Calculated properties

With PBEsol, we obtain for Ca2FeSbO6 (P21/m) (at 4.5 GPa) (remark: not the ground state) a density of states within about 0.4 eV of the Fermi level of 0.187 states/eV per atom, a spin polarisation near the Fermi level of -47.99 % and a largest spin moment on one atom of 3.541 μB.
With RPBE, we obtain for MoSn3S8 (R-3m) ((11-20) biaxial strain, ε_∥ = -3.6%, ε_⊥ = 0) (remark: doubtful: the run may have ended in a false, metastable or unconverged electronic or spin state) a density of states within about 0.4 eV of the Fermi level of 0.460 states/eV per atom and a largest spin moment on one atom of 0.001 μB.
With PBEsol, we obtain for TiV3O8 (Cmmm) a density of states within about 0.4 eV of the Fermi level of 0.469 states/eV per atom, a spin polarisation near the Fermi level of 87.87 % and a largest spin moment on one atom of 0.987 μB.
With PBEsol, we obtain for Zr2Ta5C7 (C2/m) (+1.6% [001] uniaxial strain) a density of states within about 0.4 eV of the Fermi level of 0.302 states/eV per atom, an energy relative to the unstrained cell of 4.795 meV/atom and a uniaxial stress, positive in tension of 8.420 GPa.
Calculations on TaWMo2Se8 (P-6m2) (under biaxial strain of -2.4% in the (0001) plane) with GFN1-xTB (tight binding) yield a density of states within about 0.4 eV of the Fermi level of 0.305 states/eV per atom, an energy relative to the unstrained cell of 12.35 meV/atom and a mean in-plane stress, positive in tension of -4.335 GPa.
With SCAN, we obtain for WMoN2 (P-3m1) a density of states within about 0.4 eV of the Fermi level of 0.437 states/eV per atom.
With r2SCAN+D4, we obtain for Mg14CdSb (P-6m2) a density of states within about 0.4 eV of the Fermi level of 0.370 states/eV per atom.
Calculations on CrAu4 (I4/m) (spins alternating (110) planes) with PBEsol yield a density of states within about 0.4 eV of the Fermi level of 0.452 states/eV per atom and a largest spin moment on one atom of 4.063 μB. Measurements on CrAu4 (Au4X structure, I4/m) find an ordered moment of 3.2 μB (for Cr, literature magnetic measurement).
Calculations on Nb2Mo2Se5Te3 (Pm) with r2SCAN+D3(BJ) yield a density of states within about 0.4 eV of the Fermi level of 0.376 states/eV per atom.
With PBEsol, we obtain for LaB12Ge (P4/mmm) a density of states within about 0.4 eV of the Fermi level of 0.131 states/eV per atom.
Calculations on Ti3MoAl8 (Imm2) (under biaxial strain of +3% in the (001) plane) with PBEsol yield a density of states within about 0.4 eV of the Fermi level of 0.592 states/eV per atom, an energy relative to the unstrained cell of 17.28 meV/atom and a mean in-plane stress, positive in tension of 5.538 GPa.
Calculations on Ni8GeSi3 (Imm2) (at p = 2 GPa) with PBEsol yield a density of states within about 0.4 eV of the Fermi level of 0.503 states/eV per atom.